First-principles data

optB86b-vdW predicts that AgBiI4 (No. 74) has a volume of 37.9 Å³ per atom.
r²SCAN gives Pr2Pd3Al5 (No. 72) a volume of 19.4 Å³ per atom.
r2SCAN+rVV10 predicts that CdGa4As4S (No. 160) has a volume of 22.9 Å³ per atom.
r2SCAN+rVV10 predicts that AgBi (No. 51) has a volume of 24.4 Å³ per atom.
r²SCAN predicts that CaMg6Ga2 (C2/m) has a volume of 23.8 Å³ per atom.
r²SCAN gives LaPa15N16 (No. 229) a volume of 15.2 Å³ per atom.
r²SCAN gives NaBiS2 (No. 141) a volume of 23.4 Å³ per atom.
Experimentally, Na2GeO3 (Cmc21) has a volume of 13.78 Å³/atom (diffraction). r²SCAN gives Na2GeO3 (No. 36) a volume of 13.7 Å³ per atom.
Experimentally, NbAs (I41md) has a volume of 17.39 Å³/atom (diffraction). r²SCAN gives NbAs (Fm-3m) a volume of 18.2 Å³ per atom.
When Ba2DyBiO6 (Fm-3m) is measured, the volume is 15.81 Å³/atom (diffraction). r²SCAN predicts that Ba2DyBiO6 (No. 225) has a volume of 15.9 Å³ per atom.
r²SCAN predicts that YZr3N4 (No. 166) has a volume of 12.6 Å³ per atom.
r2SCAN+rVV10 gives Lu3GeSe2 (No. 71) a volume of 22.5 Å³ per atom.
r2SCAN+rVV10 predicts that AgCdGaSe3 (No. 8) has a volume of 25.8 Å³ per atom.
r2SCAN+rVV10 gives AuIn24As7Se48 (No. 1) a volume of 27.3 Å³ per atom.
r²SCAN predicts that Ni15Cu4Ga (No. 123) has a volume of 10.8 Å³ per atom.
HSE06+D3 predicts that MgTeO4 (No. 14) has a volume of 10.8 Å³ per atom.
r2SCAN+rVV10 predicts that Cd3Ta(H2PO3)8·4H2O (No. 1) has a volume of 10.0 Å³ per atom.
r²SCAN predicts that Y2Si4CN6 (No. 14) has a volume of 11.7 Å³ per atom.
r2SCAN+D4 predicts that 2H-WTe2 (P63/mmc) has a volume of 25.9 Å³ per atom.
r²SCAN predicts that Rh3B (No. 63) has a volume of 12.0 Å³ per atom.
r²SCAN predicts that Ti8CN3 (No. 65) has a volume of 12.5 Å³ per atom.
r²SCAN predicts that La2Ga3Sn3 (No. 47) has a volume of 24.9 Å³ per atom.
Experiment gives ZrMo2O8 (C2/c) a volume of 13.00 Å³/atom (diffraction). optB86b-vdW gives ZrMo2O8 (No. 164) a volume of 16.1 Å³ per atom.
r2SCANh gives Al32Ge16SeS15 (No. 81) a volume of 21.9 Å³ per atom.
HSE06+D3 predicts that Zn2TeSe (No. 122) has a volume of 24.7 Å³ per atom.
r2SCAN+rVV10 gives Mg2ZnTe3 (No. 36) a volume of 31.6 Å³ per atom.
In the lab, ScNi2Ga (Fm-3m) shows a volume of 13.67 Å³/atom (diffraction). r²SCAN predicts that ScNi2Ga (No. 194) has a volume of 14.3 Å³ per atom.
r²SCAN gives Mn16Rh15HgSi16 (Cm) a volume of 14.1 Å³ per atom.
r2SCAN+rVV10 predicts that Th3TlC (No. 221) has a volume of 26.1 Å³ per atom.
r2SCAN+rVV10 predicts that Sr4Se3S (No. 166) has a volume of 29.6 Å³ per atom.
As measured, TlMo3Te3 (P63/m) has a volume of 25.20 Å³/atom (diffraction). r2SCAN+rVV10 gives TlMo3Te3 (No. 176) a volume of 25.8 Å³ per atom.
r2SCAN+rVV10 predicts that Y2InAl2 (No. 127) has a volume of 23.5 Å³ per atom.